Simulation summary

Crystal; Space group; System; Method; Remark; Result; experiment
monoclinic CsRbPb2F6; Pm, #6; -; r2SCAN; -; formation enthalpy -2.66 eV per atom; -
tetragonal K2CdSiSe4; I-42m, #121; -; HSE06; without LO-TO splitting; ω_max(Γ) 415 cm⁻¹; -
monoclinic Fr2Cs3RbH6; Cm, #8; -; PBEsol; -; "G_VRH 7.67 GPa; Young's modulus E in the Hill approximation 18.41 GPa; ν_H 0.200; polycrystalline longitudinal sound velocity 2.188 km/s; speed of sound (shear waves, polycrystal) 1.340 km/s"; -
hexagonal Y2Ni2Te; P-6m2, #187; -2% biaxial strain in the (0001) plane; PBEsol; -; lowest zone-center optical phonon frequency (negative if imaginary) 92.34 cm⁻¹; -
monoclinic Ba2SnF8; C2/m, #12; -; r2SCAN+D3(BJ)-ATM; -; static dielectric constant 6.4; -
tetragonal InGaAsSb; P-4m2, #115; -; PBEsol; without LO-TO splitting; ω_max(Γ) 234 cm⁻¹; -
monoclinic In2O3; C2/m, #12; on the lattice of Y2O3; r2SCAN; without LO-TO splitting; ω_max(Γ) 573 cm⁻¹; unstrained In2O3 (cubic bixbyite, Ia-3): highest zone-centre phonon 636.2 cm⁻¹ (single crystal, 10 K, Raman spectroscopy)
cubic TiMo2Ir; F-43m, #216; -; PBEsol; -; Debye temperature from elastic constants 402.6 K; -
A15 W; -; +1.2% biaxial strain in the (110) plane; HSE06; -; "density of states N(E) averaged over approximately E_F ± 0.2 eV 0.261 states/eV per atom; strain energy 7.454 meV/atom; average in-plane stress (tensile positive) 6.194 GPa"; -
rhombohedral MgZn3S2Se2; R3m, #160; +1% uniaxial strain along [0001]; HSE06; -; calculated energy gap 2.59 eV; -
Ti3TaC2As2; P3m1; -; PET-OMat-S (machine-learned potential); -; formation enthalpy -0.87 eV per atom; -
orthorhombic Ba2CdS3; Immm, #71; -; r2SCAN; -; "lowest zone-center optical phonon frequency (negative if imaginary) -100.9 cm⁻¹; mean high-frequency relative permittivity 5.418; n_avg (long-wavelength limit, mean over directions) 2.328"; -
orthorhombic In2GeCl2Br2; Immm, #71; -; LDA; doubtful; directionally averaged hole effective mass (harmonic mean) 0.687 m_0; -
orthorhombic Al4NP2As; Amm2, #38; -; PET-OMAD-S (machine-learned potential); -; "G_VRH 42.90 GPa; Young's modulus E in the Hill approximation 111.0 GPa; ν_H 0.293; theoretical Vickers hardness (H_v, empirical model) 6.477 GPa; polycrystalline longitudinal sound velocity 7.016 km/s; speed of sound (shear waves, polycrystal) 3.794 km/s"; -
B3GaSb4; P3m1; -; r2SCAN; -; lowest zone-center optical phonon frequency (negative if imaginary) 48.19 cm⁻¹; -
rhombohedral InGa4N2As3; R3m, #160; at 3 GPa; PBEsol; -; volume per atom 18.2 Å^3/atom; -